[MS-B86bl] YSeF [P4/nmm, tetragonal], neutral yttrium monovacancy, 24 atoms per supercell, pure elements as reference (remark: doubtful: it includes the strain energy of another functional's geometry): formation enthalpy = 7.82 eV
[LDA] Ag₂GeSTe₂ [Cm, monoclinic], zinc atom occupying a silver lattice site, 1 in every 12 substituted: calculated energy gap between occupied and unoccupied states = 0.000 eV
[SevenNet-0 (machine-learned potential)] AgGaSeS [Pc, monoclinic]: transverse wave speed cT in a polycrystalline solid = 1.736 km/s, ΘD (elastic) = 201.8 K
[r2SCAN+SOC] VIr₆Rh [P4/mmm, tetragonal], neutral hydrogen in an interstitial position, 32 atoms per supercell, pure elements as reference (remark: doubtful: it includes the strain energy of another functional's geometry): formation enthalpy = 0.69 eV
[r²SCAN] Ti₃Pt₄Si₄ [C2/m, monoclinic], gallium atom occupying a silicon lattice site (next to 6 Pt and 3 Ti), 1 in every 12 substituted: electronic DOS in a window of about ±0.4 eV centered on the Fermi energy = 0.483 states/eV per atom
[PBEsol] BaCu₂InS₄ [I4̄2m, tetragonal]: E_f = -0.80 eV atom⁻¹
[r²SCAN] RuGeSi(001) surface [P4/nmm, tetragonal], 10.7 Å thick film: calculated band gap Eg = 0.00 eV
[OFR2] Ta2NbAsP2 [Amm2]: electronic DOS in a window of about ±0.2 eV centered on the Fermi energy = 0.173 states/eV per atom
[SOGGA] SnGe₄S₂Te₃(112̄0) surface [R3m, rhombohedral], 4.1 Å thick film (remark: doubtful: it includes the strain energy of another functional's geometry): surface energy γ = 0.29 J/m²
[r²SCAN] Au₄Ag₃Sn₂(100) surface [C2/m, monoclinic], 8.7 Å thick film (remark: doubtful: the cells may differ in a second way, such as a distortion that only some of them made, so their differences needn't come from the stated change): electronic DOS in a window of about ±0.2 eV centered on the Fermi energy = 0.240 states/eV per atom
[HSE06] WMn₂Ga [P4/mmm, tetragonal]: net magnetization = 1.36 μB/atom
[HSE03] chalcopyrite AgGaTe₂, niobium atom occupying a silver lattice site, 25% Nb-doped: calculated largest energy gap near the Fermi level = 0.322 eV, calculated energy gap between occupied and unoccupied states = 0.130 eV [lab value: undoped AgGaTe2 (I-42d): band gap = 1.15 eV]
[HSE06] EuMoO₄(001) surface [I4₁/a, tetragonal], 11.5 Å thick film: electron affinity = 3.86 eV
[optB88-vdW] Rh₃Cu(100) surface [I4/mmm, tetragonal], 7.5 Å thick film: work function Φ = 5.33 eV
[HSE06] Cd3Zn2S5 [Imm2], neutral Cd vacancy (site 1 of 2), 30-atom cell, from the pure elements (remark: doubtful: it includes the strain energy of another functional's geometry): formation enthalpy = 5.25 eV
[rev-vdW-DF2] HfRhPdSn [F4̄3m, cubic], neutral hafnium monovacancy, cell size N_atoms = 32: electronic DOS in a window of about ±0.4 eV centered on the Fermi energy = 0.623 states/eV per atom
[r²SCAN] CoPd₂(010) surface [Immm, orthorhombic], 9.2 Å thick film: net magnetization = 0.93 μB/atom
[r²SCAN] NiSiP2 [P-4m2], neutral Si-on-P antisite, 32-atom cell: average nearest-neighbor outward relaxation at the defect site = 0.071 Å, max. displacement of host atoms = 0.192 Å
[r2SCAN+SOC] Zr3InC [Cmcm], Sn substituting for In, 1 in 6: electronic DOS in a window of about ±0.4 eV centered on the Fermi energy = 0.581 states/eV per atom
[PBEsol] In5NAs4 [I-4], Hg substituting for In (next to 4 As), 1 in 20 (remark: doubtful: it includes the strain energy of another functional's geometry): substitution energy = 0.81 eV
[HSE06] Sr₄BiTe₂Br(100) surface [I4/mmm, tetragonal], 9.9 Å thick film: ionization potential (IP) = 3.82 eV
[HSE06] Mg2Pb4S5Se [Pmm2], neutral Pb-on-Mg antisite (next to 4 S and 2 Se), 24-atom cell: average nearest-neighbor outward relaxation at the defect site = 0.191 Å, max. displacement of host atoms = 0.224 Å
[r2SCAN+D3(BJ)] W₄S₄TeSe₃ [Cm, monoclinic]: average distance between Se and its 3 nearest neighbours = 2.518 Å, average distance between Te and its 3 nearest neighbours = 2.696 Å
[SCAN+rVV10] CaLa₂O₂ [I4/mmm, tetragonal]: calculated band gap Eg = 0.00 eV